skippenite (Bi₂Se₂Te), silicon at the selenium position, substitution level 1/14; PET-OMAD-S+D3(BJ) (machine-learned potential); substitution energy 1.70 eV
rhombohedral TiIn₂CaO₆ (R3), neutral calcium vacancy defect, vs. pure elements, 40 atoms/cell; HSE (remark: doubtful: it includes the strain energy of another functional's geometry); defect formation enthalpy ΔHf 9.77 eV
tetragonal Ti₂La₃N₆ (I4/mmm); SevenNet-0 (machine-learned potential); ΔEf -1.49 eV/atom
Ti6Pb2O (P-3m1), Bi substituting for Pb, 1 in 6; LDA (remark: doubtful: it includes the strain energy of another functional's geometry); substitution energy -0.11 eV
(101̄0) rhombohedral Rh₂BaSb surface (R3̄m), d_slab = 6.5 Å; HSE (remark: doubtful); electronic density of states near the Fermi level (within about 0.2 eV) 0.577 states/eV per atom
tetragonal AgBaSeF (P4/nmm); HSE; cell length a 4.363 Å; c-axis length 9.518 Å; crystal density 6.291 g/cc; mean distance to the closest neighbouring atom 2.714 Å; shortest nearest-neighbor distance 2.652 Å
monoclinic IrLi₂Na₂O₄ (C2/m), neutral oxygen vacancy defect (3-fold site), supercell of 27 atoms; r²SCAN; net magnetic moment of the simulation cell (spin only) 3 μB; highest spin moment of any atom 0.562 μB
(112̄0) rhombohedral rubidium hydrogen sulfide surface (R3m), d_slab = 10.3 Å; HSE; calculated energy band gap 3.92 eV
monoclinic ZrHf₂S₄Se₂ (Cm); GGA-PBEsol (remark: doubtful); me* 0.53 m0
tetragonal PdPt₂ (I4/mmm), cobalt at the platinum position, substitution level 1/18; optB88-vdW (remark: doubtful); net magnetic moment of the simulation cell (spin only) 3.997 μB
tetragonal Hg₂PoTe (P4/mmm), silver at the polonium position, substitution level 1/8; GGA-PBEsol (remark: doubtful); substitution energy 0.53 eV
Ag7Al (P-1), neutral Ag vacancy (site 4 of 4), 24-atom cell, Ag-rich; r²SCAN; defect formation enthalpy ΔHf 0.76 eV
(112̄0) rhombohedral IrRbTe₂ surface (R3̄m), d_slab = 4.1 Å; r²SCAN; surface energy σ 0.47 J/m^2
tetragonal InAu₂Lu₂ (P4/mbm); HISS (remark: doubtful); electronic density of states near the Fermi level (within about 0.2 eV) 0.443 states/eV per atom
tetragonal Al₃AgY₄ (P4/mmm); r²SCAN; calculated energy band gap 0.00 eV
(010) monoclinic GaZnAgSe₃ surface (Cm), d_slab = 10.0 Å; PBEsol+D3(BJ); conduction band minimum below the vacuum level 4.28 eV
hexagonal LaHCl₂ (P6₃/mmc), neutral lithium in an interstitial position, vs. pure elements, 32 atoms/cell; r2SCAN+D3(BJ)-ATM; defect formation enthalpy ΔHf 0.42 eV
monoclinic NiYF₅ (C2/c); r2SCAN+rVV10 (remark: not the ground state); calculated energy band gap 3.02 eV
(110) tetragonal Sn₄MnTe₅ surface (I4), d_slab = 20.7 Å; HSE (remark: not the ground state); calculated energy band gap 0.63 eV
monoclinic CoIr₅ (P2/m); r²SCAN; 589 nm reflectivity 75.78 %; real refractive index (589 nm) 3.098; 589 nm extinction coefficient 5.864; real refractive index (193 nm) 0.859; 193 nm extinction coefficient 2.030
tetragonal RuSi₇Ge₈ (P4̄m2), dopants far apart; HSE (remark: doubtful: it includes the strain energy of another functional's geometry); defect–defect interaction energy (negative if attractive) 0.106 eV
(100) tetragonal CuNiZrSi₂ surface (I4̄m2), d_slab = 7.4 Å; r²SCAN; electronic density of states near the Fermi level (within about 0.2 eV) 0.577 states/eV per atom
trigonal HgCdSTe (P3m1), neutral mercury vacancy defect (site 1 of 3), supercell of 36 atoms; r²SCAN (remark: doubtful: the moment doesn't fit the electron count, so bands are partly filled on this k-mesh); net magnetic moment of the simulation cell (spin only) 0.572 μB; highest spin moment of any atom 0.051 μB
monoclinic HfSc₂Lu₂N₄ (Cm); GGA-PBEsol; electronic density of states near the Fermi level (within about 0.4 eV) 0.315 states/eV per atom; mixing enthalpy with respect to I4/m Sc₄HfN₄ and I4/m Lu₄HfN₄ 15.94 meV/atom
triclinic Ga₇BAs₄Sb₄ (P1), tin at the arsenic position (site 1 of 4), substitution level 1/8; HSE; calculated E_LUMO − E_HOMO 0.000 eV
tetragonal AgLaF₄ (P4/mmm); r2SCAN+D3(BJ) (remark: doubtful); directional harmonic mean hole mass ⟨1/mh*⟩⁻¹ 6.848 m0
orthorhombic Al₃Mo₄SiGe₄ (Imm2); PET-MAD-S 1.6 (machine-learned potential); transverse wave speed cT in a polycrystalline solid 4.181 km s⁻¹; elastic-constant Debye temperature TD 560.7 K
(110) monoclinic CuFrAs surface (C2/m), d_slab = 11.9 Å; GGA-PBEsol; electronic density of states near the Fermi level (within about 0.2 eV) 0.646 states/eV per atom
Mn3Fe3Ni (R3m), neutral Mn-on-Ni antisite, 28-atom cell; r²SCAN (remark: doubtful: the cell may not be fully relaxed); electronic density of states near the Fermi level (within about 0.4 eV) 0.816 states/eV per atom; spin polarization near EF -24.29 %; net magnetic moment of the simulation cell (spin only) 78.51 μB; highest spin moment of any atom 3.550 μB
(100) tetragonal Ga₂Zn₂Sc surface (I4/mmm), d_slab = 3.9 Å; GGA-PBEsol; WF 4.20 eV
tetragonal Co₂RuGeSi₂ (P4mm); GGA-PBEsol; cell length a 2.865 Å; c-axis length 8.456 Å; crystal density 8.319 g/cc; mean distance to the closest neighbouring atom 2.435 Å; average distance from Ge to its 14 nearest neighbors 2.699 Å
(001) orthorhombic diantimony trioxide surface (Pccn), d_slab = 5.4 Å; GGA-PBEsol; calculated energy band gap 0.54 eV; vs lab value: bulk Sb2O3 (Pccn): band gap = 3.32 eV (powder, UV-Vis diffuse reflectance)